DFT results

With r2SCAN+U, we obtain for orthorhombic Lu₃NiO₆ (lutetium nickel oxide) (Cmc2₁) a ρ_calc of 9.08 g/cc and a formation energy ΔEcp relative to the most competing phases of 75 meV/atom.
Calculations on orthorhombic Ag₃Pd₄O₁₂ (silver palladium oxide) (Immm) with PBEsol yield a ΔHf of -0.27 eV per atom.
With PBE, we obtain for orthorhombic intermetallic SrPdZn (Pnma) a volume per atom of 22.9 A^3/atom.
With r2SCAN+U, we obtain for Na3Ni2AlO6 (C2/m) a ΔHf of -1.85 eV per atom.
With PBE linear response, we obtain for C15 Fe₂Hf (transition: Curie) a θCW (linear response) of 1189 K and a linear-response magnon bandwidth W of 544 meV.
Calculations on orthorhombic Lu₂Ni₂Ge (lutetium nickel germanide) (Immm) with r2SCAN yield a ρ_calc of 10.51 g/cc, a cohesion energy of 5.01 eV per atom and a DOS(EF) of 0.62 per eV per atom.
With HSE06, we obtain for orthorhombic CuTaS₃ (copper tantalum sulfide) (Pnma) a calculated direct band gap of 1.04 eV. In the lab, it shows a band gap of 1.24 eV (photoluminescence).
Calculations on orthorhombic AlMg₂N₅Si₂ (Cmc2₁) (nonmagnetic calculation) with r2SCAN yield a volume per atom of 10.6 A^3/atom.
Calculations on tetragonal NaGaTe₂ (sodium gallium telluride) (I4/mcm) with HSEsol yield a magnetization M of 0.00 μB per atom.
With PBE, we obtain for LuYAl2O6 (P21/m) a ΔHf of -3.27 eV per atom.
Calculations on monoclinic NPZn (Cc) with HSEsol yield a magnetization M of 0.00 μB per atom.
With PBE, we obtain for rhombohedral Cs₃S₃Sb (R3c) a calculated direct band gap of 2.61 eV.
Calculations on hexagonal intermetallic LuPt₂Sn (P6₃/mmc) with r2SCAN yield a ρ_calc of 14.53 g/cc, a cohesion energy of 5.80 eV per atom and a DOS(EF) of 0.39 per eV per atom.
With r2SCAN, we obtain for rhombohedral intermetallic Fe₈Al (R3̄) a maximum local magnetic moment of 2.76 Bohr magnetons, a μ_0M_s of 2.20 T, an absolute value of the spin polarization at EF of 34 % and a min(E_non-FM) − EFM of 253 meV per magnetic atom.
Calculations on monoclinic SSe₂Zr (P2₁/m) with r2SCAN+rVV10 yield a calculated VBM–CBM gap of 0.79 eV.
Calculations on orthorhombic VRuP (vanadium ruthenium phosphide) (Pnma) with r2SCAN yield a volume per atom of 13.2 A^3/atom.